Formula; Symmetry; System; Theory; Remark; Result; measured
ordered Ga0.625Al0.375Se0.625S0.375; #156; at p = 1.5 GPa; TASK; -; hole eff. mass (directional harmonic avg.) 0.698 m_0; -
TaCo2Ni intermetallic; #119; +3% shear deformation between [100] and [001]; SOGGA; -; "DOS within ~0.2 eV of E_F 0.859 states/eV per atom; average band velocity magnitude at E_F 2.259 10⁵ m/s; spin polarization near E_F -50.18 %; largest local magnetic moment (spin contribution) 0.959 Bohr magnetons"; -
ZrRuCoIn intermetallic; #216; -; GGA-PBEsol; -; "volumetric mass density 9.710 g/cm³; mean NN distance 2.729 angstrom; a 6.303 angstrom; avg. NN distance at the In site (8 neighbors) 2.729 angstrom"; -
Hf3Cr2In3 intermetallic; #71; collinear AFM, moments changing sign from one (010) plane to the next; GGA-PBEsol; -; "a 4.292 angstrom; lattice parameter b 4.302 angstrom; c-axis length 16.28 angstrom; volumetric mass density 10.87 g/cm³; mean NN distance 2.832 angstrom"; -
Cu4O3; I41/amd; -1.6% biaxial strain in the (110) plane; r²SCAN; -; volume per atom 12 Å^3/atom; unstrained Cu4O3 (I41/amd): volume = 12.09 Å³/atom (diffraction)
HfCoSi (hafnium cobalt silicide); #62; -; GGA-PBEsol; -; volume per atom 14 Å^3/atom; -
CsCuBr3 (cesium copper bromide); #139; under uniaxial strain of +0.8% in the [001] direction; PBEsol+DMFT; -; "largest local d moment surviving at long times in the paramagnet 0.011 Bohr magnetons; largest instantaneous d-shell magnetic moment 0.468 Bohr magnetons"; -
ε-FeSi; -; -; r²SCAN; without LO-TO splitting; highest phonon wavenumber at q = 0 (without LO–TO splitting) 489 cm^-1; highest zone-centre phonon = 436 cm⁻¹ (cubic B20, Raman scattering)